Simulation summary

Crystal  Space group  System  Functional  Remark  Result  experiment
Ga3Sc5N8  Immm, no. 71  -  PET-OMAD-S (machine-learned potential)  -  shear modulus (VRH average) 144.0 GPa; E_Hill 350.7 GPa; VRH Poisson's ratio 0.218; vL (polycrystal) 8.639 km/s; transverse acoustic velocity vT in polycrystalline form 5.190 km/s; θD from elastic constants 778.0 K  -
LaRhP  P63/mmc  -  HSE06  -  calculated band gap Eg 0.00 eV  LaRhP (I41md): band gap = 0 eV (a metal, no gap)
HgCd2Se3  Cc, no. 9  +0.75% biaxial strain in the (001) plane  PBEsol  without LO-TO splitting  highest-frequency Γ mode without LO–TO splitting 186 cm-1  -
Pd4S  P-421c, no. 114  +3.6% uniaxial strain along [100]  r²SCAN  -  D(E) averaged from about 0.2 eV below to about 0.2 eV above EF 0.522 states/eV per atom; strain energy Es 7.742 meV per atom; uniaxial stress (tension positive) 4.564 GPa  -
Hf2Se3Te  P3m1, no. 156  -2.25% uniaxial strain along [1-100]  r2SCAN+D3(BJ)  without LO-TO splitting  highest-frequency Γ mode without LO–TO splitting 228 cm-1  -
Ge7C  Amm2, no. 38  -1.6% biaxial strain in the (001) plane  PBEsol  -  lowest zone-centre optic mode frequency (negative when imaginary) 47.78 cm-1  -
TiZrSb2O  C2/m, no. 12  -  r²SCAN  -  volume per atom 21.6 Å3/atom  -
HfK2Cl2I4  C2/m, no. 12  -  r2SCAN+D3(BJ)-ATM  -  volume per atom 36.4 Å3/atom  -
Pt5Rh  Cmmm, no. 65  +3% biaxial strain in the (010) plane, other dimensions held  r²SCAN  -  mean distance to the closest neighbouring atom 2.797 angstrom; minimum first-shell distance around Pt 2.797 angstrom; longest Pt bond length in the first coordination shell 2.852 angstrom  -
β-Si3N4  -  at 9 GPa  r²SCAN  -  volume per atom 10.1 Å3/atom  Si3N4 (P63/m) at ambient pressure: volume = 10.40 Å³/atom (295 K, diffraction)
Pd3Ca2Si  R-3m, no. 166  -  optPBE-vdW  -  formation energy from the elements -0.81 eV atom⁻¹  -
AlAgPtW  F-43m, no. 216  -  BLYP  -  lowest zone-centre optic mode frequency (negative when imaginary) 81.32 cm-1  -
Fr2AsCl5  I4mm  -  HSE06  -  calculated direct band gap 4.361 eV  -
MoWS4  P-6m2, no. 187  -  PBEsol on HSE06 bands + spin-orbit coupling  -  basal-plane hole mobility at room temperature 699.5 cm²/Vs; 300 K hole mobility along the crystallographic c axis 409.7 cm²/Vs; average μh in the strain plane at room temperature 699.5 cm²/Vs; μh (300 K, perpendicular to the strained plane) 409.7 cm²/Vs  -
Ta2ScLaO8  C2, no. 5  -  PBEsol  -  low-frequency dielectric constant 32.4  -
NbTiP2  P-3m1, no. 164  on the lattice of TiWP2  optB88-vdW  -  D(E) averaged from about 0.2 eV below to about 0.2 eV above EF 0.722 states/eV per atom; average band velocity magnitude at EF 3.010 10⁵ m/s  -